{"formula": "CaF₂", "sg": "Fm3̄m", "case": "ε_[001] = +1%, uniaxial", "xc": "GGA-PBEsol", "remark": "without LO-TO splitting", "highest Γ-point phonon frequency [1/cm]": 321, "measured": "unstrained CaF2 (fluorite, Fm-3m): highest zone-centre phonon 323 cm⁻¹ (single crystal, 300 K, Raman spectroscopy)"}
{"formula": "AlB2-type YB₂", "xc": "DFT-LDA", "electronic DOS in a window of about ±0.2 eV centered on the Fermi energy [states/eV per atom]": 0.338, "avg. Fermi velocity vF [10⁵ m/s]": 5.872}
{"formula": "B2 RuAl", "case": "at a pressure of 3 GPa", "xc": "MS2", "atomic volume [Å^3/atom]": 13, "measured": "RuAl (Pm-3m) at ambient pressure: volume 13.39 Å³/atom (diffraction)"}
{"formula": "B2 RhAl", "sg": "Pm3̄m", "xc": "GGA-PBE", "remark": "doubtful", "electronic DOS in a window of about ±0.4 eV centered on the Fermi energy [states/eV per atom]": 0.287}
{"formula": "ScAuGe", "sg": "P63mc", "case": "-1.5% biaxial strain in the (0001) plane", "xc": "PET-OMat-S (machine-learned potential)", "E_strained − E_unstrained [meV/atom]": 6.812, "average in-plane stress (σxx + σyy)/2 (tensile > 0) [GPa]": -3.896}
{"formula": "B1 YS", "xc": "MS2", "calculated electronic band gap [eV]": 0.0, "measured": "band gap 0 eV (a metal, no gap)"}
{"formula": "B₂NP", "sg": "P4̄m2", "case": "-0.5% biaxial strain parallel to (001)", "xc": "r²SCAN", "hole effective mass (harmonic mean over directions) [m₀]": 0.305, "E_strained − E_unstrained [meV/atom]": 0.808, "average in-plane stress (σxx + σyy)/2 (tensile > 0) [GPa]": -2.712}
{"formula": "WMoGe", "sg": "I4̄m2", "xc": "SevenNet-l3i5 (machine-learned potential)", "remark": "without LO-TO splitting", "highest Γ-point phonon frequency [1/cm]": 231}
{"formula": "B2 IrAl", "xc": "AM05", "remark": "doubtful", "electronic DOS in a window of about ±0.2 eV centered on the Fermi energy [states/eV per atom]": 0.230}
{"formula": "TaNi2Ga", "sg": "Fm-3m", "xc": "GGA-PBEsol", "bulk modulus K [GPa]": 215}
{"formula": "Nb2AlC MAX phase", "sg": "P63/mmc", "case": "-3% biaxial strain in the (10-10) plane", "xc": "GGA-PBEsol", "atomic volume [Å^3/atom]": 14}
{"formula": "1T-LiTiS2", "sg": "P-3m1", "xc": "r²SCAN", "remark": "doubtful", "resistivity ρ at 300 K [μΩ-cm]": 132}
{"formula": "Ag", "sg": "Fm-3m", "case": "-0.75% biaxial strain in the (001) plane", "xc": "SCC-DFTB (tight binding)", "remark": "doubtful: the k-mesh, or the interpolation on it, may be too coarse", "E_strained − E_unstrained [meV/atom]": -0.350, "average in-plane stress (σxx + σyy)/2 (tensile > 0) [GPa]": 0.074}
{"formula": "ordered HgTe₀.₂₅Se₀.₇₅", "sg": "P4̄3m", "xc": "Stillinger-Weber (force field)", "modulus of rigidity (Hill average) [GPa]": 17.40, "Young's modulus (Voigt–Reuss–Hill average) [GPa]": 46.68, "ω_max(Γ) of the simulation cell [1/cm]": 210.7, "mixing energy relative to HgTe and HgSe in the F4̄3m structure [meV/atom]": 6.603, "isotropic Poisson ratio (VRH)": 0.341, "speed of sound (longitudinal, polycrystalline) [km/s]": 2.965}
{"formula": "CuAl", "sg": "P6̄m2", "xc": "r²SCAN", "basal-plane resistivity due to electron-phonon scattering at 300 K [μΩ-cm]": 7.480, "e-ph resistivity at 300 K (I ∥ c) [μΩ-cm]": 6.473, "electron-phonon coupling strength λ": 0.225, "mean free path of electrons at 300 K [nm]": 21.71, "measured": "CuAl (body-centered orthorhombic): resistivity 11.4 μΩ cm"}
{"formula": "TiWAl₂", "sg": "P4/mmm", "case": "with the lattice vectors of TiCuAl₂", "xc": "GGA-PBE", "electronic DOS in a window of about ±0.2 eV centered on the Fermi energy [states/eV per atom]": 0.932}